Calculated properties

Task: estimate the MACE-MPA-0+D3(BJ) (machine-learned potential) result for monoclinic ordered Mg₀.₅Cd₀.₅Sn₂O₃ (space group Pm) (-1% (001) biaxial strain).
Answer: energy difference ΔE with respect to the unstrained lattice 0.302 meV/atom and mean in-plane normal stress in the tension-positive convention -0.243 GPa

Q: What does MACE-MPA-0 (machine-learned potential) give for cubic Sr₄SO₃ (space group P4̄3m)?
A: The volume per atom is 25.4 Å³ per atom.

Task: estimate the DFT-LDA result for monoclinic ordered Zr₀.₅Ti₀.₅S₂ (space group P2/m) (+3% (100) biaxial strain).
Answer: energy difference ΔE with respect to the unstrained lattice 16.77 meV/atom and mean in-plane normal stress in the tension-positive convention 4.817 GPa

Task: estimate the evGW0@r²SCAN result for monoclinic Ti₃SrO₇ (space group P2₁/m) (uniaxial [100] strain of -2%).
Answer: computed E_g^dir 5.156 eV

Task: estimate the r2SCAN meta-GGA result for tetragonal MnCs₃O₄ (space group I4̄2m) (at the lattice parameters of Cs₃ReO₄) (remark: doubtful).
Answer: direction-averaged hole mass m_h (harmonic mean) 5.212 m₀

Task: estimate the evGW@r²SCAN result for monoclinic Ag₂CO₃ (space group P2₁/m) (uniaxial [001] strain of +2%).
Answer: computed band gap 2.89 eV
In experiments on unstrained Ag2CO3 (monoclinic, P21/m), the band gap is 2.5 eV.

Q: What does DFT (PBEsol) give for orthorhombic PuSi (space group Pnma)?
A: The net magnetic moment μ is 2.87 μB/atom.
Measurements on it find a saturation moment per atom of 0.165 μB (saturation magnetisation).

Task: estimate the PET-MAD-S 1.6 (machine-learned potential) result for Cu4TiPbS4Se2 (space group Cm) (remark: without LO-TO splitting).
Answer: top zone-centre optical mode 396 cm-1

Task: estimate the DFT (PBEsol) result for monoclinic Ag₂GeS₃ (space group Cc) (-3% (001) biaxial strain) (remark: doubtful: the gap is so narrow that the bands may be inverted).
Answer: CBM effective mass 0.08 m₀

Task: estimate the DFT (PBEsol) result for trigonal Al₅InAs₃P₃ (space group P3m1).
Answer: volume per atom 22.4 Å³ per atom

Q: What does PET-OMat-S (machine-learned potential) give for monoclinic SnGe₁₂Pb₃ (space group Pm)?
A: The lowest ω_opt(Γ) (< 0 if imaginary) is 25.12 cm-1.

Q: What does LDA (VWN) give for NiCu4 (space group P42/m) (at 4 GPa)?
A: The near-Fermi-level density of states (DOS, window half-width ≈ 0.4 eV) is 0.492 states/eV per atom.

Task: estimate the HSE06 hybrid DFT result for orthorhombic CaGe₂Te₃ (space group Immm) (remark: doubtful).
Answer: CBM effective mass 0.12 m₀

Task: estimate the r2SCAN meta-GGA result for tetragonal Cu₃Ni₄ (space group I4/mmm) (-1.5% (001) biaxial strain).
Answer: cell length a 2.445 angstrom, lattice parameter c 25.21 angstrom, density ρ 9.375 g/cm^3, average nearest-neighbor distance 2.434 angstrom, minimum first-shell distance around Cu 2.445 angstrom and d_max from Cu to its first coordination shell 2.546 angstrom

Task: estimate the M06-2X result for rhombohedral Sn₂GeS₆ (space group R3̄) (P = 4 GPa).
Answer: computed E_g^dir 4.749 eV

Q: What does PET-OMat-S (machine-learned potential) give for orthorhombic Cu₃SbTe₄ (space group Fmm2) (I4̄2m atomic arrangement)?
A: The volume per atom is 28.6 Å³ per atom.